Calculated properties

DFT (PBEsol) gives InGa5Al2N8 (space group I-4m2) a mh* (harmonic average over directions) of 0.437 m_e. WC gives the W-Mo compound W2Mo (space group P-3m1) (+1.5% (0001) biaxial strain, out-of-plane dimension fixed) a density of states N(E) averaged over approximately EF ± 0.2 eV of 0.511 states/eV per atom and a ⟨vF⟩ of 7.635 10⁵ m/s. HSEsol gives Cd3S2Se (space group P3m1) a computed E_gap of 1.72 eV. DFT (PBE) gives TiGeO4 (space group P2_1/c) (lattice parameters set to SnGeO4 values) a mh* (harmonic average over directions) of 1.990 m_e. DFT (PBEsol) gives the Hf-V-Rh compound Hf2VRh (space group I4_1/amd) a V/N of 17.0 Å³ per atom. SevenNet-0 (machine-learned potential) gives TiInCN (space group P4/mmm) (remark: doubtful: it relaxed to a cell whose proportions differ from the given one's by over 8%) a V/N of 11.8 Å³ per atom. DFT (PBE) gives indium phosphide (InP) (space group P6_3mc) (at 10 gigapascals) (remark: doubtful) a static relative permittivity of 11.8. In experiments on InP (cubic, F-43m) at ambient pressure, the static permittivity is 12.4. GFN1-xTB (tight binding) predicts that zinc-blende BP has a V/N of 12.0 Å³ per atom. Experiment gives it a volume of 11.68 Å³/atom (diffraction). PET-OMat-S (machine-learned potential) gives PdAuBi8 (space group C222) (-2.25% uniaxial strain along [010]) a strain energy per atom of 2.573 meV/atom and a stress along the uniaxial loading direction (positive for tension) of -1.313 GPa. PBE+D3(BJ) predicts that GaAl2N3 (space group Immm) has a computed lowest direct bandgap of 2.689 eV. As measured, GaAl2N3 (alloy, P63mc) has a band gap of 4.87 eV (film, optical transmittance and reflectance). revPBE gives the In-Sn compound InSn (space group C2/m) a density of states N(E) averaged over approximately EF ± 0.2 eV of 0.470 states/eV per atom and a ⟨vF⟩ of 13.25 10⁵ m/s. DFT-LDA predicts that hexagonal diamond Sn (space group P63/mmc) has an incompressibility of 46 GPa. When Sn (β, I41/amd) is measured, the bulk modulus is 55.081 GPa (isothermal). DFT (PBE) gives tantalum oxide (Ta2O5) (space group C2/m) ((100) in-plane biaxial strain of +1%) a V/N of 18.8 Å³ per atom. Measurements on unstrained Ta2O5 (Pmmm) find a volume of 12.73 Å³/atom (diffraction). MACE-MPA-0 (machine-learned potential) predicts that barium titanium hafnium oxide (BaTi2HfO6) (space group P4/mmm) (remark: without LO-TO splitting) has a top zone-centre optical mode of 777 1/cm. SevenNet-0 (machine-learned potential) predicts that InGaTiAs3 (space group P3m1) has a formation enthalpy of -0.30 eV/atom. PBE0 gives Al3AsSb2 (space group P3m1) (+3% biaxial strain in the (11-20) plane) a computed lowest direct bandgap of 1.273 eV. r2SCAN meta-GGA predicts that ordered Ta0.5Nb0.5C (space group P4/mmm) has a V/N of 11.2 Å³ per atom. DFT (PBE) predicts that a sheet of Bi2Se3 has a VBM depth below vacuum of 5.99 eV. DFT (PBEsol) predicts that TiSiC2 (space group R3m) ((0001) in-plane biaxial strain of +1.5%) has a strain energy per atom of 6.301 meV/atom and a mean biaxial stress (tension positive) of 5.729 GPa. DFT (PBEsol) predicts that ordered Zr0.75Ti0.25Se2 (space group Amm2) (remark: doubtful: it relaxed to a cell whose proportions differ from the given one's by over 8%) has a V/N of 25.8 Å³ per atom. GW (G0W0@PBEsol) gives wurtzite AlAs (space group P63mc) a computed E_gap of 2.32 eV. As measured, AlAs (F-43m) has a band gap of 2.16 eV (298 K). DFT (PBE) gives magnesium cadmium zinc oxide (MgCdZn2O4) (space group Amm2) (remark: without LO-TO splitting) a top zone-centre optical mode of 554 1/cm. DFT (PBEsol) gives NaAsF6 (space group R-3) a conduction-band effective mass of 0.78 m_e. PET-OMat-S (machine-learned potential) gives Sc2SbFeO6 (space group Cm) a Hill shear modulus of 24.78 GPa, a modulus of elasticity (Hill average) of 64.56 GPa, a Poisson's ratio from the Hill-averaged bulk and shear moduli of 0.302, a longitudinal sound speed in the polycrystalline material of 4.906 km/s, a vt (polycrystal) of 2.611 km/s and a Debye temperature from elastic constants of 340.4 K. PBEsol+D3(BJ) gives a sheet of In2TeSe a computed lowest direct bandgap of 1.489 eV. PBE+U gives Gd3O4Br (space group Cmcm) a maximum spin magnetic moment on a single atom of 6.840 Bohr magnetons. DFT (PBEsol) gives GdScO3 (space group Pnma) (+1.6% uniaxial strain along [010]) a mh* (harmonic average over directions) of 1.041 m_e, a maximum spin magnetic moment on a single atom of 6.782 Bohr magnetons, a strain energy per atom of 1.513 meV/atom and a stress along the uniaxial loading direction (positive for tension) of 2.632 GPa. DFT (PBE) gives Sr2TiNbO6 (space group P4/mmm) (+0.8% uniaxial strain along [100]) a unit-cell parameter c of 7.993 Å, a ρ of 5.298 g/cm³, a mean distance to the closest neighbouring atom of 2.149 Å, a minimum distance from Ti to its nearest neighbors of 1.990 Å, a maximum first-shell Ti–neighbour separation r_max of 2.020 Å and a mean strain normal to the load axis of -0.172 %. GFN1-xTB (tight binding) gives Chevrel-phase Mo6LiSe8 (uniaxially strained by +3% along [1-100], zero transverse strain) a density of states N(E) averaged over approximately EF ± 0.4 eV of 0.691 states/eV per atom. vdW-DF-cx gives La2FeAlO6 (space group R-3) (-3% biaxial strain in the (0001) plane) a computed E_gap of 0.00 eV. r2SCAN meta-GGA gives tin titanium oxide (SnTiO3) (space group Imma) (remark: doubtful) a mh* (harmonic average over directions) of 0.383 m_e. DFT (PBEsol) predicts that NbTaV4Ti2Si8 (space group Amm2) (-2.4% strain applied along the [100] axis) has a V/N of 14.0 Å³ per atom.